compound; space group; system; theory; remark; result; expt.
Sr2AuZn; Amm2; -; r²SCAN+rVV10; -; formation energy per atom -0.49 eV atom⁻¹; -
RuMgO₄; P2/c; interstitial Li; r²SCAN; -; "E_bind (single Li interstitial) 3.25 eV; insertion voltage for a single Li atom 3.25 V; V(host + one Li atom) − V(host) 4.0 Å3; change in total magnetization of the cell upon insertion of one Li atom 1 μ_B"; -
CrTe5; P-1; -; r²SCAN+rVV10; -; "energy barrier for interlayer sliding 3.56 meV/Å^2; sliding energy barrier (higher value if there are two interlayer gaps) 3.56 meV/Å^2"; -
Pb₄NaRb₃; Cmcm; -; r²SCAN; -; cell volume per atom 41.9 Å^3/atom; -
Mo₁₀Ag₆O₃₃; P1̄; (010) slab; r²SCAN; -; ionization potential (IP) 6.55 eV; -
Ti₃GeO₈; P2/m; -; HSE; -; "calculated direct band gap 3.26 eV; volumetric mass density 4.74 g/cm3; energy relative to the most stable decomposition products 28 meV atom⁻¹"; -
Ti8CN4; P-4m2; dilute Zn solute; r²SCAN; -; "solution enthalpy ΔH_sol of zinc 1.66 eV; Zn solution enthalpy at saturation 2.00 eV; ΔV per Zn atom -0.1 Å3"; -
La2YO3; P-3m1; (10-11) surface; r²SCAN+rVV10; -; E_surf 1.31 J m-2; -
L21 SnTiNi₂; -; -; GGA-PBEsol; -; formation energy per atom -0.48 eV atom⁻¹; formation enthalpy -187 kJ/mol (298 K, direct reaction calorimetry)
GdNa₃I₃Br₃; R3; -; r²SCAN+rVV10; the magnetic order is undecided; "largest atomic magnetic moment 6.98 μ_B; spontaneous magnetization 0.24 T; E(lowest non-FM order) − E(FM) 0.0 meV per magnetic atom"; -
K3Tl3SnO8; R-3m; -; HSEsol; -; cell volume per atom 15.8 Å^3/atom; -
HfZr3N4; Cmmm; -; r²SCAN; -; calculated energy band gap 0.00 eV; -
Ca₂₆SrO₂₇; Fm3̄m; -; r²SCAN0; -; calculated energy band gap 6.39 eV; -
Ra3Bi2O; Cmcm; -; r²SCAN+rVV10; -; formation energy per atom -1.49 eV atom⁻¹; -
Al₂BaO₄; P6₃22; -; r²SCAN0; -; calculated energy band gap 6.65 eV; Al2BaO4 (P63): band gap 5.8 eV (approximate)
GaMnNi₂; I4/mmm; (112) slab; r²SCAN; -; E_surf 1.68 J m-2; -